Computed values

When BaMn₂O₁₄Si₄Sr₂ (space group C2, monoclinic) is calculated with DD-PBE0, the calculated max. energy gap near EF is 4.684 eV, the calculated energy of the lowest unoccupied state relative to the highest occupied state is 4.684 eV and the largest on-site spin moment is 3.493 μB.
We ran TPSSh on tetragonal SrTiO3 (space group I4/mcm) and found that its calculated max. energy gap near EF is 2.812 eV and its calculated energy of the lowest unoccupied state relative to the highest occupied state is 2.812 eV. In the lab, it shows a band gap of 3.2 eV (single crystal, 4.2 K, spectroscopic ellipsometry).
When Mn_Sc in AlIn₂O₆Sc (space group C2/m, monoclinic) (1 in every 4 substituted) is calculated with HSE06 hybrid DFT, the calculated max. energy gap near EF is 2.774 eV, the calculated energy of the lowest unoccupied state relative to the highest occupied state is 2.774 eV, the net magnetic moment of the simulation cell (spin only) is 4 μB and the largest on-site spin moment is 3.519 μB.
When P substituting for O (6-fold site) in Ca6SnO8 (space group Fm-3m) (1 in 16) is calculated with DFT-LDA, the calculated max. energy gap near EF is 1.684 eV and the calculated energy of the lowest unoccupied state relative to the highest occupied state is 0.000 eV.
When Rh_Ta in wolframite-type GaO₄Ta (1 in every 4 substituted) is calculated with GGA-PBEsol, the calculated max. energy gap near EF is 1.651 eV and the calculated energy of the lowest unoccupied state relative to the highest occupied state is 0.000 eV. When undoped GaO4Ta (P2/c) is measured, the band gap is 4.61 eV (powder, diffuse reflectance).
We ran HSE06 hybrid DFT on Se_O (site 4 of 4) in La₂O₄Zn (space group P-1, triclinic) (1 in every 16 substituted) and found that its calculated max. energy gap near EF is 4.038 eV and its calculated energy of the lowest unoccupied state relative to the highest occupied state is 4.038 eV.
We ran DD-r2SCANH on 2H-CuO₂Sc and found that its calculated max. energy gap near EF is 3.972 eV and its calculated energy of the lowest unoccupied state relative to the highest occupied state is 3.972 eV. In experiments on CuO2Sc (phase not stated), the optical gap is 3.3 eV.
We ran r2SCAN meta-GGA on neutral Ag_Se (4-fold site) in Ag₂Ba₂Se₃ (space group P-1, triclinic) (calculated in a cell of 28 atoms) and found that its calculated max. energy gap near EF is 1.113 eV and its calculated energy of the lowest unoccupied state relative to the highest occupied state is 0.175 eV.
We ran r2SCAN+D3(BJ)-ATM on B_C (site 5 of 5) in CSi (space group P3m1, trigonal) (1 in every 20 substituted) and found that its calculated max. energy gap near EF is 1.377 eV and its calculated energy of the lowest unoccupied state relative to the highest occupied state is 0.000 eV. In the lab, undoped CSi (phase not stated) shows a band gap of 3.26 eV.
We ran r2SCAN+D3(BJ)-ATM on neutral Ga_Al (site 3 of 3) in ordered In₀.₃₇₅Ga₀.₂₅Al₀.₃₇₅P (space group Pm, monoclinic) (calculated in a cell of 32 atoms) and found that its calculated max. energy gap near EF is 1.586 eV and its calculated energy of the lowest unoccupied state relative to the highest occupied state is 1.586 eV.
When Br_Cl in Ba₄ClSbTe₂ (space group I4/mmm, tetragonal) (1 in every 5 substituted) is calculated with GGA-PBEsol, the calculated max. energy gap near EF is 0.460 eV and the calculated energy of the lowest unoccupied state relative to the highest occupied state is 0.460 eV.
We ran r2SCAN meta-GGA on a neutral F vacancy (site 1 of 3) in CuZnF5 (space group C2/c) (28-atom cell) (remark: not the ground state) and found that its calculated max. energy gap near EF is 2.911 eV and its calculated energy of the lowest unoccupied state relative to the highest occupied state is 0.000 eV.
When neutral v_O (site 1 of 6) in NbO₁₀Ta₂V (space group Amm2, orthorhombic) (calculated in a cell of 28 atoms) is calculated with GGA-PBEsol (remark: doubtful), the calculated max. energy gap near EF is 1.987 eV.
When C_O (site 4 of 5) in CaGe₂O₅ (space group P-1, triclinic) (C doping level: 10%) is calculated with HSE06 hybrid DFT, the calculated max. energy gap near EF is 3.126 eV, the calculated energy of the lowest unoccupied state relative to the highest occupied state is 3.126 eV and the net magnetic moment of the simulation cell (spin only) is 2 μB.
When a neutral O vacancy in BiNbO4 (space group I41/a) (24-atom cell) is calculated with HSE06 hybrid DFT, the calculated max. energy gap near EF is 2.122 eV and the calculated energy of the lowest unoccupied state relative to the highest occupied state is 2.122 eV. Measurements on undoped BiNbO4 (phase not stated) find a band gap of 2.6 eV.
We ran LMBJ on ordered CsSrP₀.₅As₀.₅ (space group P4mm, tetragonal) and found that its calculated max. energy gap near EF is 2.208 eV and its calculated energy of the lowest unoccupied state relative to the highest occupied state is 2.208 eV.
When CoCs₂FS₂ (space group P-3m1, trigonal) is calculated with evGW0@r2SCAN, the calculated max. energy gap near EF is 1.952 eV and the calculated energy of the lowest unoccupied state relative to the highest occupied state is 1.952 eV.
We ran GGA-PBEsol on a neutral Pb vacancy (next to 1 S, 2 Se and 3 Te) in Pb4SSeTe2 (space group P2/m) (32-atom cell) and found that its calculated max. energy gap near EF is 0.535 eV and its calculated energy of the lowest unoccupied state relative to the highest occupied state is 0.000 eV.
We ran HSEsol on Cs_Rb (next to 3 Bi and 6 K) in BiK₄Rb₂Sb (space group P-6m2, hexagonal) (1 in every 6 substituted) and found that its calculated max. energy gap near EF is 0.445 eV and its calculated energy of the lowest unoccupied state relative to the highest occupied state is 0.445 eV.
We ran HSE06 hybrid DFT on Hg_Zn (site 2 of 2) in alpha-O₈V₂Zn₃ (1 in every 6 substituted) and found that its calculated max. energy gap near EF is 4.006 eV and its calculated energy of the lowest unoccupied state relative to the highest occupied state is 4.006 eV. Experiment gives undoped O8V2Zn3 (Cmce) a band gap of 2.96 eV (powder, UV-vis absorption edge with integrating sphere).
We ran EV93 on Cd₂O₅U (space group C2/c, monoclinic) and found that its calculated max. energy gap near EF is 2.004 eV and its calculated energy of the lowest unoccupied state relative to the highest occupied state is 2.004 eV.
We ran HSE06 hybrid DFT on chalcopyrite BCuSe₂ (space group I-42d, tetragonal) and found that its calculated max. energy gap near EF is 2.418 eV and its calculated energy of the lowest unoccupied state relative to the highest occupied state is 2.418 eV.
When BeCu2Cl4 (space group I-42m) is calculated with HSE06 hybrid DFT, the calculated max. energy gap near EF is 4.041 eV and the calculated energy of the lowest unoccupied state relative to the highest occupied state is 4.041 eV.
We ran optB86b-vdW on S substituting for Se (3-fold site) in a sheet of Bi2Sb2Se3Te3 (1 in 6) and found that its calculated max. energy gap near EF is 0.438 eV and its calculated energy of the lowest unoccupied state relative to the highest occupied state is 0.438 eV.